Mg3GeSe4 (space group I-42m)
functional: r2SCAN meta-GGA
lowest optical-branch frequency at the BZ center (negative for an imaginary mode): 58.81 1/cm
mean high-frequency relative permittivity: 5.561
isotropically averaged refractive index n(λ → ∞): 2.358
birefringence (ne − no): -0.061

CaY2InN (space group P4/mmm)
functional: rSCAN
average volume per atom: 22.5 Å3/atom

Ir2SbAsTe2 (space group Pm)
functional: DFT-LDA
N(E) within ~0.4 eV of EF: 0.094 states/eV per atom

ZrNbN2 (space group Pmmn)
functional: r2SCAN meta-GGA
E_form: -1.57 eV per atom

magnesium telluride (MgTe) (space group P42/mnm)
functional: mBEEF
calculated band gap: 3.40 eV
experiment: MgTe (F-43m): band gap 3.6 eV

Cu2PtAl3 (space group Cmmm)
functional: HSE06 hybrid DFT
remark: without LO-TO splitting
highest optical phonon frequency at Γ: 343 1/cm

Cd5STe4 (space group R3m), on the lattice of Hg5STe4
functional: r2SCAN meta-GGA
calculated minimum direct band gap: 0.717 eV

HfMg5 (space group Cmmm)
functional: r2SCAN meta-GGA
lowest optical-branch frequency at the BZ center (negative for an imaginary mode): 150.0 1/cm